{"compound": "cubic perovskite TiBaO3", "system": "+1.5% uniaxial strain along [001]", "method": "GGA-PBEsol", "me* [m_e]": 0.57, "experiment": "unstrained TiBaO3 (P4mm): electron mass = 6.5 m_e"}
{"compound": "Au6AgRbS4", "space_group": "Cm", "system": "+2% uniaxial strain along [010], other dimensions held", "method": "DFT-LDA", "calculated VBM–CBM gap [eV]": 0.7}
{"compound": "SnTiPb2O6", "space_group": "I4/m", "method": "GGA-PBEsol", "me* [m_e]": 0.33}
{"compound": "MnTe2", "space_group": "Pa-3", "method": "DFT-LDA", "magnetic moment [μ_B/atom]": 0.4}
{"compound": "ordered W0.5Mo0.5Ge0.5Si1.5", "space_group": "P4mm", "method": "GGA-PBE", "average volume per atom [Å3/atom]": 14}
{"compound": "CdSc6B2Sb", "space_group": "P4/mmm", "method": "PET-OMAD-S (machine-learned potential)", "remark": "without LO-TO splitting", "top zone-centre optical mode [cm^-1]": 505}
{"compound": "ordered Mg0.25Zn0.75O", "space_group": "Amm2", "system": "+1.5% uniaxial strain along [001]", "method": "HSE06@PBE", "calculated Eg (direct) [eV]": 2.965, "experiment": "Mg0.25Zn0.75O (alloy, wurtzite, P63mc): band gap = 3.8 eV (film, 300 K, optical absorption)"}
{"compound": "ordered Hf0.25Ti0.75Si", "space_group": "Pm", "method": "PET-MAD-S 1.6 (machine-learned potential)", "average volume per atom [Å3/atom]": 15}
{"compound": "Al2YLaO6", "space_group": "I-42m", "system": "+0.8% uniaxial strain along [100]", "method": "HSE06 hybrid DFT", "calculated Eg (direct) [eV]": 5.217}
{"compound": "ordered Mg0.5Zn0.5O", "space_group": "P4/mmm", "system": "+2% uniaxial strain along [100], other dimensions held", "method": "HSE06 hybrid DFT", "calculated VBM–CBM gap [eV]": 3.5, "experiment": "Mg0.5Zn0.5O (alloy): band gap = 4.5 eV (film)"}
{"compound": "In2Pd8Se", "space_group": "P4/mmm", "method": "AM05", "remark": "doubtful: it includes the strain energy of another functional's geometry", "E_f [eV per atom]": -0.4}
{"compound": "TiMoW2Si5", "space_group": "Cm", "method": "LAK", "E_f [eV per atom]": -0.2}
{"compound": "HfSnSe4", "space_group": "P-3m1", "system": "-1.6% biaxial strain in the (0001) plane", "method": "optB88-vdW", "calculated VBM–CBM gap [eV]": 0.2}
{"compound": "AlGaO3", "space_group": "Cm", "method": "PBE+D4", "E_f [eV per atom]": -2.4}
{"compound": "CdCaO2", "space_group": "P4/mmm", "method": "LAK", "frequency of the lowest Γ-point optical mode (negative values denote imaginary frequencies) [cm^-1]": 143.4}
{"compound": "InZn2LiSe4", "space_group": "I-42m", "method": "PET-OMAD-S (machine-learned potential)", "frequency of the lowest Γ-point optical mode (negative values denote imaginary frequencies) [cm^-1]": 64.83}
{"compound": "ordered W0.25Mo0.75N", "space_group": "P-6m2", "system": "+2% uniaxial strain along [1-100]", "method": "DFT-LDA", "average volume per atom [Å3/atom]": 10}
{"compound": "ordered Cs0.5K0.5Br", "space_group": "R-3m", "system": "at 2 GPa", "method": "GGA-PBEsol", "C33 [GPa]": 29.51, "C44 [GPa]": 18.05, "isotropic Poisson ratio (VRH)": 0.348, "polycrystalline longitudinal sound velocity [km s⁻¹]": 2.982, "vt (polycrystal) [km s⁻¹]": 1.440, "Debye temperature from elastic constants [K]": 145.4}
{"compound": "W4SSe7", "space_group": "P3m1", "system": "+3.6% uniaxial strain along [1-100], other dimensions held", "method": "PBE+D3(BJ)", "average distance from each atom to its closest neighbor [Å]": 2.520, "distance from selenium to the closest atom in its first coordination shell [Å]": 2.537, "longest Se–neighbour distance in the first coordination sphere [Å]": 2.569}
{"compound": "Ru", "space_group": "Fm-3m", "method": "GGA-PBE", "density of states N(E) averaged over approximately EF ± 0.2 eV [states/eV per atom]": 1.102, "Fermi velocity averaged over the Fermi surface [10⁵ m/s]": 6.739, "G_VRH [GPa]": 182.9, "Hill Young's modulus EH [GPa]": 458.3, "C11 [GPa]": 470.4, "C12 [GPa]": 228.4, "experiment": "Ru (P63/mmc): shear modulus = 168.6 GPa; Ru (cph, P63/mmc): Young's modulus = 417 GPa"}
{"compound": "Sb2Se2Te", "space_group": "R-3m", "method": "DFT-LDA", "frequency of the lowest Γ-point optical mode (negative values denote imaginary frequencies) [cm^-1]": 59.89}
{"compound": "Cu2S", "space_group": "P43212", "method": "r2SCAN+D3(BJ)-ATM", "directional harmonic mean hole mass ⟨1/mh*⟩⁻¹ [m_e]": 0.998, "experiment": "Cu2S (α, orthorhombic): hole mass = 1.8 m_e"}
{"compound": "ReSTe", "system": "free-standing 2D crystal", "method": "GGA-PBEsol", "remark": "doubtful", "E_vac − EF [eV]": 3.9}
{"compound": "AlInScN3", "space_group": "I4mm", "system": "+1% uniaxial strain along [110]", "method": "GGA-PBEsol", "strain-induced change in total energy [meV atom⁻¹]": 0.803, "axial stress under uniaxial loading (tensile positive) [GPa]": 2.486}